Simulation summary

intermetallic Fe<sub>3</sub>PdNi<sub>6</sub> in P2<sub>1</sub>/m, #11, (001) facet, 8.2-Å-thick slab; PBEsol; net spin moment 1.27 μB/atom
Bi<sub>5</sub>S<sub>2</sub>SbTe<sub>7</sub> in Cm, #8, two-dimensional structure, thickness of 2 layers; r2SCAN+D3(BJ); electron affinity 4.49 eV
ClEuF in P4/nmm, #129; PBEsol+U; maximum local spin moment 6.745 μ_B
hexagonal Pt<sub>3</sub>U; LDA; electronic density of states near the Fermi level (within about 0.2 eV) 1.811 states/eV per atom; DOS spin polarization near E<sub>F</sub> 64.72 %; maximum local spin moment 0.949 μ_B; vs measured: ordered moment = 0.018 μB (for U, at the superconducting transition, by neutron diffraction, on a single crystal)
intermetallic La<sub>4</sub>RhGa<sub>3</sub> in Pmm2, #25; HISS; electronic density of states near the Fermi level (within about 0.4 eV) 0.691 states/eV per atom
zinc-blende BP in F-43m, Cu substituting for B, 3.7% Cu; DSH (remark: doubtful: the moment doesn't fit the electron count, so bands are partly filled on this k-mesh); calculated largest spacing between adjacent energy levels near the Fermi level 0.747 eV; calculated ε(lowest unoccupied) − ε(highest occupied) 0.000 eV; total magnetic moment per cell 0.750 μ_B; maximum local spin moment 0.132 μ_B; vs measured: undoped BP (F-43m): band gap = 2.1 eV
intermetallic SrRh<sub>2</sub> in P6<sub>3</sub>/mmc, #194, Ag replacing Rh (site 1 of 2), with 4.17% silver; HISS; electronic density of states near the Fermi level (within about 0.4 eV) 0.519 states/eV per atom
Sc<sub>5</sub>Pd<sub>4</sub>Si<sub>6</sub> (scandium palladium silicide) in C2/m, #12, W replacing Sc (12-fold site), site fraction 1/10; mBEEF; electronic density of states near the Fermi level (within about 0.4 eV) 0.383 states/eV per atom